We ran r2SCAN+U on MoCuK$_2$F$_6$ (P$\bar{3}$m1) and found that its cell volume per atom is 15.9 A^3/atom. When MnAg$_2$F$_6$ (P$\bar{3}$m1) is calculated with DFT (PBE), the cell volume per atom is 13.3 A^3/atom. We ran DFT (r2SCAN) on Cr$_3$K$_4$O$_6$Br$_7$ (P$\bar{1}$) and found that its cell volume per atom is 25.8 A^3/atom. When CuCs$_2$F$_4$ (P2$_1$/c) is calculated with r2SCAN+rVV10, the cell volume per atom is 20.7 A^3/atom. We ran DFT (r2SCAN) on Nb$_2$TiO$_6$ (P4$_2$/mnm) and found that its cell volume per atom is 11.3 A^3/atom. We ran DFT (r2SCAN) on IrEuSi$_2$ (Cmcm) and found that its cell volume per atom is 18.8 A^3/atom. When HfAuAl (F-43m) is calculated with DFT (r2SCAN), the cell volume per atom is 20.4 A^3/atom. When titanium(IV) oxide (TiO$_2$) (I$\bar{4}$2d) is calculated with DFT (r2SCAN), the cell volume per atom is 12.1 A^3/atom. As measured, TiO2 (P42/mnm) has a volume of 10.40 Å³/atom (diffraction). We ran DFT (r2SCAN) on CrRb$_4$Te$_3$ (Cmcm) and found that its cell volume per atom is 52.2 A^3/atom. We ran r2SCAN+rVV10 on Rb2Ag2HfSe4 (C222) and found that its cell volume per atom is 29.3 A^3/atom. We ran DFT (PBE) on LuSF (R$\bar{3}$m) and found that its cell volume per atom is 18.8 A^3/atom. Experimentally, it has a volume of 18.72 Å³/atom (diffraction). When LiScHfO4 (P2/m) is calculated with hybrid DFT (HSE06), the cell volume per atom is 12.4 A^3/atom. When BeRu$_2$Cr (Fm$\bar{3}$m) is calculated with DFT (r2SCAN), the cell volume per atom is 11.8 A^3/atom. We ran DFT (PBE) on Al$_4$Si$_4$C$_7$ (P$\bar{3}$m1) and found that its cell volume per atom is 11.1 A^3/atom. We ran r2SCAN+D4 on Ir$_2$TeI$_4$ (P$\bar{1}$) and found that its cell volume per atom is 31.3 A^3/atom. When Be$_4$Os$_6$Si$_5$ (Fmmm) is calculated with DFT (r2SCAN), the cell volume per atom is 11.8 A^3/atom.